Calculated properties

| formula | space group | system | theory | remark | result | experimental value |
|---|---|---|---|---|---|---|
| Cr (elemental chromium) | Im-3m | - | PBE | - | bulk modulus 259 GPa | bulk modulus = 160.2 GPa |
| MoNb | Pm-3m | - | PBE | - | volume 16.8 Å³/atom | - |
| zinc-blende CdTe | F-43m | +1.2% biaxial strain in the (001) plane | MACE-MPA-0 (machine-learned potential) | - | volume 37.1 Å³/atom | unstrained CdTe (F-43m): volume = 34.01 Å³/atom (diffraction) |
| fluorite CdF2 | Fm-3m | at 5 GPa | PET-OMAD-S (machine-learned potential) | - | longitudinal speed of sound in a polycrystal 5.176 km/s; transverse speed of sound in a polycrystal 2.209 km/s; elastic Debye temperature 320.2 K | CdF2 (fluorite, Fm-3m) at ambient pressure: longitudinal speed of sound = 4.838 km/s (295 K, Hill average of single-crystal constants, ultrasonic pulse), transverse speed of sound = 2.26 km/s (295 K, Hill average of single-crystal constants, ultrasonic pulse), Debye temperature = 322.7 K (295 K, from elastic constants, Hill average of single-crystal constants, ultrasonic pulse) |
| beta-elemental tin | I41/amd | under 1 GPa pressure | PBEsol | without LO-TO splitting | highest zone-center phonon frequency 138 cm-1 | Sn (beta-Sn, body-centred tetragonal, I41/amd) at ambient pressure: highest zone-centre phonon = 125.1 cm⁻¹ (300 K, Raman scattering) |
| zinc-blende ZnSe | F-43m | -1.6% biaxial strain in the (001) plane | PBEsol | - | longitudinal speed of sound in a polycrystal 4.450 km/s; transverse speed of sound in a polycrystal 2.290 km/s; elastic Debye temperature 272.4 K | unstrained ZnSe (F-43m): longitudinal speed of sound = 4.27 km/s (298 K), transverse speed of sound = 2.46 km/s, Debye temperature = 276 K |
| RhO2 | P42/mnm | -4.5% biaxial strain in the (110) plane, other dimensions held | r2SCAN | - | density of states within about 0.2 eV of the Fermi level 0.519 states/eV per atom; Drude plasma energy (mean over directions) 3.873 eV; resistivity times mean free path, ρλ (mean over directions) 11.02 10⁻¹⁶ Ω m²; energy relative to the unstrained cell 108.1 meV/atom; mean in-plane stress, positive in tension -41.97 GPa | - |
| MoMgN2 | P63/mmc | - | PET-MAD-S 1.6 (machine-learned potential) | - | mean lattice thermal conductivity at 300 K 49.53 W/(m K); lattice thermal conductivity across the c axis at 300 K 60.85 W/(m K); lattice thermal conductivity along the c axis at 300 K 26.89 W/(m K); mean lattice thermal conductivity at 300 K with a single isotope of each element 61.51 W/(m K) | - |